MGGAC run on palladium selenate (PdSeO4) (C2/c), in the PdSO4 lattice finished: computed band gap = 2.11 eV
B3PW91 run on NaCu2Ag3Cl6 (C2) finished: computed band gap = 2.68 eV
HSE06 run on zinc-blende boron phosphide, [001]–[110] shear strain: +3% finished: computed band gap = 1.84 eV [experiment: unstrained BP (F-43m): band gap 2.1 eV]
r²SCAN run on NbTaV (Imma) finished: computed band gap = 0.00 eV
LDA run on BaLaN4 (C2) finished: computed band gap = 0.00 eV
r²SCAN run on Na2PbHgCl6 (R3) finished: computed band gap = 2.70 eV
HSE06 run on arsenic trioxide (As2O3) (P31c) finished: computed band gap = 4.07 eV [experiment: As2O3 (phase not stated): band gap 4.0 eV]
HSE06 run on AlRh2Si (P4/mmm) finished: computed band gap = 0.00 eV
PBEsol run on alpha-molybdenum trioxide (Pnma), in the TeO3 lattice finished: computed band gap = 0.68 eV [experiment: unstrained MoO3 (orthorhombic layered, Pnma): band gap 3.0 eV]
r²SCAN run on InAl5As3Bi3 (P3m1), in the InAl5As3Sb3 lattice finished: computed band gap = 0.15 eV
B1WC run on K3AuO (Pm-3m) finished: computed band gap = 1.57 eV
HISS run on paramontroseite vanadium dioxide, ε_biax = +2% in the (001) plane (remark: doubtful) finished: computed band gap = 2.32 eV [experiment: unstrained VO2 (P21/c): band gap 0.6 eV (298 K)]
GW (G0W0 from r²SCAN) run on SnPb3F4Br4 (Cm), uniaxial [010] strain of +0.8% finished: computed band gap = 3.74 eV
r²SCAN+SOC run on KCuSe (Cmcm) finished: computed band gap = 1.99 eV
LDA run on LiSc2NbO6 (R3) finished: computed band gap = 3.69 eV
WC run on Sc3Ni2Zn (P4/mmm) finished: computed band gap = 0.00 eV